Simulation summary

1. LiMoNp2O8 in No. 65: r2SCAN shifted to the HSE06 gap static index of refraction (electronic only) 2.85, ε_inf 8.13, index of refraction at 589 nm 2.72, optical birefringence (λ → ∞) 1.143, optical birefringence at 589 nm 1.164, direct absorption edge (α = 1 μm⁻¹) 1.16 eV
2. CoIrLa6Rh2 in No. 146: DFT-r2SCAN cell volume per atom 28.9 Å3/atom
3. Ti4IrZn3 in P4/mmm: DFT-r2SCAN average Bader charge of Ti 1.26 e, average Bader charge of Ir -2.38 e, average Bader charge of Zn -0.89 e
4. F11Mn6O in No. 5: r2SCAN+U shifted to the HSE06 gap refractive index at 589 nm in a direction 7° from the a axis 0.99, index of refraction at 589 nm almost perpendicular to the ab-plane 1.57, refractive index along the b axis at 589 nm 3.09
5. CaPt4Sc3 in No. 123: DFT-r2SCAN Vzz at the Ca nucleus -2.28 ×10²¹ V/m², η of the EFG at Ca 0.00, magnitude of e²qQ/h at the Ca site 2.25 MHz, highest Ca NQR frequency 0.482 MHz
6. C18H28N2O9 in No. 5: r2SCAN+rVV10 cell volume per atom 8.6 Å3/atom
7. CuNbO3 in No. 14: DFT-r2SCAN theoretical minimum direct band gap 0.96 eV [measured: CuNbO3 (C2/m): smallest direct gap = 2.09 eV (powder, diffuse reflectance)]
8. AsN2Ti3 in No. 194: DFT-r2SCAN hyperbolic window width 0.00 eV, average interband ε₂ between 800 and 2500 nm 53
9. As4HfNi4TiZr in No. 6: DFT-r2SCAN plasma energy ħω_p 1.10 eV, vF,rms 1.89 ×10⁵ m/s, interconnect figure of merit ρλ 87.0 ×10⁻¹⁶ Ω m², minimum plasma frequency 0.91 eV, maximum plasma energy ħω_p 1.20 eV, resistivity–mean free path product along the best axis 74.4 ×10⁻¹⁶ Ω m²
10. Y5Al2As in I4/mcm: DFT-r2SCAN number of electrons per f.u. not assigned to any atom 0.10
11. AgAu2Zn5 in No. 139: DFT-r2SCAN unscreened plasma energy of the conduction electrons 8.44 eV, smallest principal value of unscreened ħω_p 7.98 eV, position of the lowest plasmon resonance 11.26 eV, −Re(ε)/Im(ε) at a wavelength of 633 nm 0.95, solar-weighted absorptance of an optically thick sample 20 %, T_lum (film thickness 10 nm) 22 %
12. Cl6CoCuTl in No. 1: r2SCAN+U+rVV10 formation energy from the elements -0.86 eV atom⁻¹
13. CaCuSn3 in No. 65, 119Sn Mössbauer spectrum: DFT-r2SCAN average isomer shift relative to CaSnO3 or SnO2 2.04 mm/s
14. ScZr2Ru3 in P4/mmm: DFT-r2SCAN bulk modulus 179 GPa
15. S5SiY6 in No. 12: DFT-r2SCAN ε2^inter(0.5 eV) 36, ε2^inter(0.75 eV) 9.2, ε2^inter(1 eV) 3.6, ε2^inter(1.25 eV) 1.9, ε2^inter(1.5 eV) 1.2, ε2^inter(2 eV) 1.7
16. Ga3AsTeSe2 in Cm: r2SCAN+rVV10 shear modulus μ 27.8 GPa, Young's modulus (Y) 69.3 GPa, Poisson's ratio ν 0.24, density 5.31 g/cm^3, hydrostatic bulk modulus 43.8 GPa, elastic anisotropy (universal index) 1.1